DFT results

ε-Ag<sub>3</sub>Sn, (100) surface plane, film 7.3 angstroms in thickness
functional: RPBE
remark: doubtful: it includes the strain energy of another functional's geometry
specific surface energy: 0.4 J/m2

FePtPd<sub>2</sub>Ni<sub>2</sub> (C2)
functional: EAM (force field)
V/N: 13 Å^3/atom

sinoite (disilicon dinitride oxide), (010) surface plane, film 11.1 angstroms in thickness
functional: DFT-PBE
specific surface energy: 2.0 J/m2

TiNbO<sub>4</sub> (P-42<sub>1</sub>m), neutral titanium antisite on the niobium site (TiNb), supercell size: 24 atoms
functional: hybrid DFT (HSE06)
total spin magnetic moment of the cell: 3 Bohr magnetons
largest on-site spin moment: 0.508 Bohr magnetons

ordered Sn<sub>0.5</sub>Ge<sub>0.5</sub>O<sub>2</sub> (I-4m2), neutral oxygen vacancy (VO) (next to 1 Ge and 2 Sn), supercell size: 30 atoms
functional: SCAN
calculated maximum gap around the Fermi energy: 1.597 eV
calculated HOMO-LUMO gap: 1.597 eV

ordered ZnIn<sub>1.5</sub>Ga<sub>0.5</sub>Te<sub>4</sub> (C2)
functional: DFT-PBEsol
CBM effective mass: 0.10 m_e

In<sub>4</sub>Te<sub>3</sub> (tetraindium tritelluride) (R-3m), neutral indium vacancy (VIn) (next to 6 Te), In-rich limit, 28-atom supercell
functional: r²SCAN+D4
remark: doubtful: it includes the strain energy of another functional's geometry
formation energy E<sub>f</sub>: 0.3 eV

hcp Ru (P63/mmc), (0001) surface, 6.4 Å film
functional: PBE+SOC
electronic DOS in a window of about ±0.2 eV centered on the Fermi energy: 0.922 states/eV per atom

In<sub>5</sub>AlP<sub>6</sub> (P-4m2), neutral aluminum antisite on the indium site (AlIn) (site 3 of 3), relative to the pure elements, supercell of 24 atoms
functional: DFT-PBE
formation energy E<sub>f</sub>: -0.7 eV

PtSn<sub>4</sub> (Ccce)
functional: DFT-PBEsol
V/N: 23 Å^3/atom
experimental value: volume 23.39 Å³/atom (diffraction)

wurtzite AlP (P63mc), (10-10) surface, 10.0 Å film
functional: DFT (r2SCAN)
calculated band gap: 2.2 eV
experimental value: bulk AlP (F-43m): band gap 2.49 eV (300 K, indirect)

ordered Mg<sub>0.75</sub>Zn<sub>0.25</sub>F<sub>2</sub> (Cmmm), neutral zinc antisite on the magnesium site (ZnMg) (site 1 of 2), supercell size: 24 atoms
functional: DFT-PBEsol
mean outward relaxation of the nearest neighbours around the defect: 0.035 Å
greatest distance moved by any host atom: 0.045 Å

In (indium metal), (111)-oriented slab, thickness of about 9 Å, with substitution of the outermost In by Sn
functional: DFT (r2SCAN)
calculated band gap: 0.0 eV

paraguanajuatite (dibismuth triselenide)
functional: r²SCAN+D3(BJ)
lattice parameter along the a axis: 4.143 Å
c: 29.25 Å
D<sub>calc</sub>: 7.501 g/cc
mean nearest-neighbor separation: 2.897 Å
mean interlayer distance: 9.752 Å
experimental value: a = 4.14, c = 28.701 Å (rhombohedral, 300 K, hexagonal setting, powder XRD), density 7.5 g/cm³ (hexagonal, 298 K)

hexagonal rhenium diboride, neutral rhenium vacancy (VRe), Re-rich limit, 24-atom supercell
functional: DFT (LDA)
remark: doubtful: it includes the strain energy of another functional's geometry
formation energy E<sub>f</sub>: 6.4 eV

PtCu<sub>2</sub> (I4/mmm), (100) surface plane, film 4.1 angstroms in thickness
functional: MEAM (force field)
specific surface energy: 1.7 J/m2